{"formula": "ordered GeS0.5Se0.5", "sg": "P21/m, monoclinic", "xc": "LDA", "calculated direct band gap [eV]": 1.015, "experiment": "GeS0.5Se0.5 (alloy, Pnma): smallest direct gap = 1.38 eV (polarised absorption and photoreflectance)"}
{"formula": "GeCSi4", "sg": "C2221", "xc": "r²SCAN", "m_h* (harmonic average over directions) [mₑ]": 0.387}
{"formula": "Zn2SeTe", "sg": "P2", "case": "Br substituting for Se (site 1 of 2), 1 in 6", "xc": "PET-OMat-S+D3(BJ) (machine-learned potential)", "substitution energy E_sub [eV]": 0.2}
{"formula": "Sc2SeTe2", "sg": "R-3m, rhombohedral", "case": "free-standing 2D crystal, 2-layer", "xc": "optB88-vdW", "E_vac − E_CBM [eV]": 5.2}
{"formula": "Hf4TaC5", "sg": "I4/m, tetragonal", "xc": "revPBE", "density of states within about 0.4 eV of the Fermi energy [states/eV per atom]": 0.185}
{"formula": "IrNiGaBi", "sg": "Pmn21, orthorhombic", "case": "(100) face, 7.8 Å thin film", "xc": "WC", "density of states within about 0.2 eV of the Fermi energy [states/eV per atom]": 0.547}
{"formula": "bcc Fe", "case": "(001) face, 14.2 Å thin film", "xc": "PBE", "density of states within about 0.2 eV of the Fermi energy [states/eV per atom]": 1.106, "near-E_F spin polarization [%]": -2.58, "maximum atom-resolved spin moment [μB]": 2.943}
{"formula": "MoGe2", "case": "(001) thin film, thickness ≈ 12 Å, Si substituted for the outermost Ge", "xc": "PBE", "density of states within about 0.2 eV of the Fermi energy [states/eV per atom]": 0.529}